Bi2Sb2STe5 (space group Cm), neutral Sb interstitial, 30-atom cell / PBEsol+D3 / computed largest gap near E$_{F}$: 0.287 eV / computed energy separation between the highest filled and lowest empty states: 0.000 eV
Ge2PBr, Te substituting for Br in a sheet, 1 in 8 / DFT (PBEsol) (remark: doubtful: the moment doesn't fit the electron count, so bands are partly filled on this k-mesh) / computed largest gap near E$_{F}$: 0.897 eV / computed energy separation between the highest filled and lowest empty states: 0.000 eV
matlockite-type BiOBr / rVV10 / computed largest gap near E$_{F}$: 2.049 eV / computed energy separation between the highest filled and lowest empty states: 2.049 eV [experiment: band gap 2.8 eV (matlockite (PbFCl type), approximate)]
ordered In$_{0.5}$Al$_{0.5}$N (space group P3m1), Al-site Co (site 1 of 3), sublattice concentration 1/9 / DFT (PBEsol) / computed largest gap near E$_{F}$: 0.442 eV / computed energy separation between the highest filled and lowest empty states: 0.000 eV [experiment: In0.5Al0.5N (alloy, wurtzite, P63mc): optical gap 2.56 eV (film, sputtered on sapphire, degenerate n-type 10^20-10^21 cm-3, Burstein-Moss shifted)]
paraelectric SbSI (space group Pnma), Si substituting for Sb, 1 in 8 / HSE06@PBE / computed largest gap near E$_{F}$: 1.363 eV / computed energy separation between the highest filled and lowest empty states: 1.363 eV / net spin magnetic moment per cell: 1 μB / largest single-site spin moment (m$_{max}$): 0.238 μB [experiment: undoped SbSI (Pnma): band gap 1.88 eV]
SiC (space group P3m1), C-site N (site 4 of 5), 20% N-doped / DFT (r2SCAN) / computed largest gap near E$_{F}$: 1.427 eV / computed energy separation between the highest filled and lowest empty states: 0.000 eV [experiment: undoped SiC (hexagonal, P63mc): band gap 2.86 eV (single crystal)]
CrSiTe$_{3}$ (space group R$\bar{3}$) / DFT (LDA) / computed largest gap near E$_{F}$: 0.420 eV / computed energy separation between the highest filled and lowest empty states: 0.420 eV [experiment: band gap 0.4 eV (layered rhombohedral R-3, single crystal, 300 K, UV-visible absorption)]
Ga$_{3}$PAs$_{2}$ (space group P3m1), neutral missing As atom (site 2 of 2), 24-atom supercell under +0.5% (0001) biaxial strain ({111} of the parent cubic lattice) / HSEsol / computed largest gap near E$_{F}$: 0.249 eV / computed energy separation between the highest filled and lowest empty states: 0.000 eV
Cs6Cl5Br (space group Cmmm), neutral Cl vacancy (site 1 of 3), 24-atom cell / PBE0 / computed largest gap near E$_{F}$: 5.039 eV / computed energy separation between the highest filled and lowest empty states: 0.000 eV
ordered Mo$_{0.5}$W$_{0.5}$S$_{2}$ (space group P$\bar{6}$m2) / B3LYP / computed largest gap near E$_{F}$: 1.875 eV / computed energy separation between the highest filled and lowest empty states: 1.875 eV [experiment: Mo0.5W0.5S2 (alloy, P63/mmc): band gap 1.4 eV (photoluminescence at ambient conditions)]
zinc-blende AlAs (space group F$\bar{4}$3m), neutral Al-on-As antisite, 54 atoms/cell / DFT (PBE) / computed largest gap near E$_{F}$: 0.520 eV / computed energy separation between the highest filled and lowest empty states: 0.000 eV [experiment: undoped AlAs (zincblende, F-43m): band gap 2.15 eV (298 K)]
Si3Ge2Sn (space group P3m1), O substituting for Ge (next to 3 Ge and 1 Si), 1 in 8 / hybrid DFT (HSE06) / computed largest gap near E$_{F}$: 0.696 eV / computed energy separation between the highest filled and lowest empty states: 0.696 eV